Simulation summary

N1 Zr2 (P42/mnm) (constrained to the Ti2N lattice) was studied in DFT (LDA), where its mean density of states in a window of roughly ±0.2 eV centred on E_F equals 0.498 states/eV per atom.
As2 La1 Ni2 (Fmmm) was studied in PET-OMat-S (machine-learned potential), where its cell volume per atom equals 17.4 Å³/atom.
Rh6 V1 W1 (P-6m2) was studied in MACE-MPA-0 (machine-learned potential), where its lowest q = 0 optical phonon frequency ν_opt (minus sign if imaginary) equals 104.4 cm⁻¹.
Ni2 Zn3 Zr1 (P6/mmm) was studied in DFT-PBEsol (remark: without LO-TO splitting), where its highest optical phonon frequency at Γ equals 345 cm⁻¹.
Within DFT-PBEsol, zircon-type LuVO4 (I41/amd) (+1% uniaxial strain along [110]) is found to have a calculated VBM–CBM gap of 2.92 eV. Experiment gives unstrained LuVO4 (I41/amd) a band gap of 3.76 eV (optical absorption).
Au2 Ga1 Sr1 (R-3m) was studied in hybrid DFT (HSE06), where its cell volume per atom equals 24.1 Å³/atom.
Within DFT (r2SCAN), Mg2AsSbO6 (R-3) is found to have a harmonic average of the effective mass of holes over crystal directions of 1.206 m_e.
Ag1 Ba1 In1 Sn2 (Imm2) was studied in hybrid DFT (HSE06), where its calculated VBM–CBM gap equals 0.00 eV.
Within HISS, Ag6 Si1 (C2/m) is found to have a calculated VBM–CBM gap of 0.00 eV.
Within HISS, Cu1 Eu2 P2 Pd1 (P-6m2) is found to have a calculated VBM–CBM gap of 0.00 eV.
Within MACE-MPA-0 (machine-learned potential), Ba1 Ga2 Ge1 Mn1 (P4/mmm) is found to have a lowest q = 0 optical phonon frequency ν_opt (minus sign if imaginary) of 53.40 cm⁻¹.
Within MACE-MPA-0 (machine-learned potential), Cu1 La2 Pd1 (P4/mmm) is found to have a formation energy of -0.45 eV/atom.
Ga1 Pt1 V1 (P-62m) was studied in DFT-PBEsol, where its transverse elastic wave velocity in the polycrystal equals 2.360 km/s and its Debye temperature derived from elastic moduli equals 326.4 K.
Within rVV10, As2 Hg3 I2 (C2/m) (pressure: 1 GPa) is found to have a lowest q = 0 optical phonon frequency ν_opt (minus sign if imaginary) of 24.68 cm⁻¹.
Within PET-OMat-S (machine-learned potential), NbRu2Cu (P4/mmm) (remark: without LO-TO splitting) is found to have a highest optical phonon frequency at Γ of 216 cm⁻¹.
Within AM05, Ti2Co3Al (P4/mmm) is found to have a net magnetic moment μ of 0.26 μB per atom.
Ga1 Sb1 V6 (Pm-3) was studied in hybrid DFT (HSE06), where its formation energy equals -0.28 eV/atom.
Pt3 Sb1 Zn2 (P-3m1) was studied in hybrid DFT (HSE06) (remark: doubtful: it relaxed to a cell whose proportions differ from the given one's by over 8%), where its mean density of states in a window of roughly ±0.2 eV centred on E_F equals 0.228 states/eV per atom.
Ba1 Si1 Sr1 (P42/mmc) was studied in DFT-PBEsol, where its formation energy equals -0.31 eV/atom.
Within optB86b-vdW, Ti1 W2 (Cmcm) is found to have a mean density of states in a window of roughly ±0.2 eV centred on E_F of 0.865 states/eV per atom.
Mg1 O4 Sn3 (Pmm2) was studied in hybrid DFT (HSE06), where its calculated E_g^dir equals 2.508 eV and its harmonic average of the effective mass of holes over crystal directions equals 0.551 m_e.
Within DFT-PBEsol, Ga1 Mn1 V1 (I4mm) (uniaxially strained by +0.75% along [001]) (remark: without LO-TO splitting) is found to have a highest optical phonon frequency at Γ of 347 cm⁻¹.
Hf1 Ta1 W1 (Imma) was studied in hybrid DFT (HSE06), where its calculated VBM–CBM gap equals 0.00 eV.
In2 Nb1 O8 Ta1 (P2) was studied in N12-SX, where its calculated E_g^dir equals 5.307 eV.
Ba2 Ca1 O3 (C2/c) (+3.6% shear deformation between [001] and [010]) was studied in DFT (r2SCAN), where its average nearest-neighbor distance equals 2.320 angstrom, its shortest O–neighbor distance in the first coordination shell equals 2.183 angstrom and its d_max from O to its first coordination shell equals 2.257 angstrom.
Ag1 Br3 Mg1 (R-3) was studied in DFT-PBEsol, where its lowest q = 0 optical phonon frequency ν_opt (minus sign if imaginary) equals 24.94 cm⁻¹, its mean electronic dielectric constant ε_∞ equals 4.019, its n_avg (long-wavelength limit, mean over directions) equals 2.005 and its signed birefringence (n_ε − n_ω) equals -0.182.
Within DFT (r2SCAN), Cu1 Lu1 N1 O1 (P4/mmm) is found to have a cell volume per atom of 11.6 Å³/atom.
η-Hf3N2 (R-3m) (at 4.5 GPa) was studied in PET-MAD-S 1.6 (machine-learned potential), where its cell volume per atom equals 13.5 Å³/atom.
Sr2HgO3 (I4/mmm) was studied in DFT (r2SCAN), where its harmonic average of the effective mass of holes over crystal directions equals 0.745 m_e.
Mg2 N2 Zr1 (P-3m1) was studied in DFT (r2SCAN), where its cell volume per atom equals 13.7 Å³/atom.
Within rVV10, ZrClBr2 (Ama2) is found to have a formation energy of -1.76 eV/atom.
Within DFT-PBEsol, Ca4 O9 Ta2 (P63/m) (remark: without LO-TO splitting) is found to have a highest optical phonon frequency at Γ of 807 cm⁻¹.